{"formula": "potassium red bronze (KMo3O9)", "xc": "HSEsol", "average volume per atom [Å^3/atom]": 13.7, "experimental value": "volume 13.59 Å³/atom (diffraction)"}
{"formula": "La2ZrS5", "sg": "Pnma, no. 62", "xc": "PBE+D3", "average volume per atom [Å^3/atom]": 21.3, "experimental value": "volume 21.71 Å³/atom (100 K, diffraction)"}
{"formula": "pyrite-type ruthenium disulfide", "sg": "Pa-3, no. 205", "xc": "optB88-vdW", "average volume per atom [Å^3/atom]": 15.2, "experimental value": "volume 14.72 Å³/atom (diffraction)"}
{"formula": "antimony pentoxide", "sg": "C2/c, no. 15", "xc": "B3LYP", "average volume per atom [Å^3/atom]": 11.9, "experimental value": "volume 11.37 Å³/atom (diffraction)"}
{"formula": "galenobismutite (PbBi2S4)", "xc": "DFT (LDA)", "average volume per atom [Å^3/atom]": 23.7, "experimental value": "volume 25.19 Å³/atom (diffraction)"}
{"formula": "β-CdTeO3", "sg": "Pnma", "xc": "DFT (LDA)", "average volume per atom [Å^3/atom]": 14.0, "experimental value": "volume 14.95 Å³/atom (293 K, diffraction)"}
{"formula": "Ba2YGaTe5", "sg": "Cmc21", "xc": "r2SCAN+rVV10", "average volume per atom [Å^3/atom]": 35.4, "experimental value": "volume 34.73 Å³/atom (153 K, diffraction)"}
{"formula": "karrooite (magnesium dititanate)", "sg": "Cmcm, no. 63", "xc": "rVV10", "average volume per atom [Å^3/atom]": 11.7, "experimental value": "volume 11.37 Å³/atom (diffraction)"}
{"formula": "kotoite-type nickel orthoborate", "xc": "HSE06+D3", "remark": "D3 may have made this false", "average volume per atom [Å^3/atom]": 8.9, "experimental value": "volume 9.07 Å³/atom (diffraction)"}
{"formula": "Ba3Dy2P4S16", "sg": "Pbcn, no. 60", "xc": "DFT-PBEsol", "average volume per atom [Å^3/atom]": 24.1, "experimental value": "volume 24.72 Å³/atom (293 K, diffraction)"}
{"formula": "Pb2VO2(SeO3)2Cl", "sg": "P2_1, no. 4", "xc": "B3LYP", "average volume per atom [Å^3/atom]": 17.2, "experimental value": "volume 15.75 Å³/atom (293 K, diffraction)"}
{"formula": "tetragonal lead titanate", "sg": "P4mm, no. 99", "xc": "hybrid DFT (HSE06)", "average volume per atom [Å^3/atom]": 13.5, "experimental value": "volume 12.63 Å³/atom (diffraction)"}
{"formula": "bismuth thiophosphate", "sg": "Ibca, no. 73", "xc": "r2SCANh", "average volume per atom [Å^3/atom]": 24.8, "experimental value": "volume 24.13 Å³/atom (diffraction)"}
{"formula": "β-LiAl", "sg": "Fd-3m", "xc": "DFT (r2SCAN)", "average volume per atom [Å^3/atom]": 15.9}
{"formula": "boron suboxide", "sg": "R-3m, no. 166", "xc": "vdW-DF3-opt2", "average volume per atom [Å^3/atom]": 7.3, "experimental value": "volume 7.37 Å³/atom (diffraction)"}
{"formula": "rock-salt RbI", "sg": "Fm-3m", "xc": "r2SCAN+rVV10, at 300 K with vibrations", "average volume per atom [Å^3/atom]": 50.2, "experimental value": "volume 49.47 Å³/atom (diffraction)"}
{"formula": "Na2In2GeSe6", "sg": "Cc, no. 9", "xc": "PBE0", "average volume per atom [Å^3/atom]": 29.7, "experimental value": "volume 28.33 Å³/atom (293 K, diffraction)"}
{"formula": "LaNi12B6", "sg": "Cmc2_1, no. 36", "xc": "AM05", "average volume per atom [Å^3/atom]": 10.0, "experimental value": "volume 10.37 Å³/atom (diffraction)"}
{"formula": "Rb4Ge(P2Se6)2", "sg": "Pca2_1, no. 29", "xc": "vdW-DF3-opt2", "average volume per atom [Å^3/atom]": 29.2, "experimental value": "volume 30.18 Å³/atom (293 K, diffraction)"}
{"formula": "K2B4O7", "sg": "P-1", "xc": "DFT (r2SCAN)", "average volume per atom [Å^3/atom]": 11.9, "experimental value": "volume 11.92 Å³/atom (diffraction)"}
{"formula": "niggliite (PtSn)", "xc": "DFT-PBEsol", "average volume per atom [Å^3/atom]": 20.0, "experimental value": "volume 19.78 Å³/atom (diffraction)"}
{"formula": "calcite-type VBO3", "sg": "R-3c", "xc": "DFT (LDA)", "average volume per atom [Å^3/atom]": 8.5, "experimental value": "volume 8.64 Å³/atom (diffraction)"}
{"formula": "CaSnSiO5", "sg": "C2/c, no. 15", "xc": "r2SCAN+rVV10", "average volume per atom [Å^3/atom]": 12.1, "experimental value": "volume 12.16 Å³/atom (diffraction)"}
{"formula": "orthorhombic silicon diselenide", "xc": "DFT (LDA)", "average volume per atom [Å^3/atom]": 25.9, "experimental value": "volume 28.25 Å³/atom (diffraction)"}